Simulation summary

## AlFeBi2O6 (R3), +3% uniaxial strain along [0001]
PBE results
V/N: 13 A^3/atom

## Fe2Sr2O5 (Cc)
PBE+U results
V/N: 14 A^3/atom
experiment: Fe2Sr2O5 (Ima2): volume = 13.57 Å³/atom (diffraction)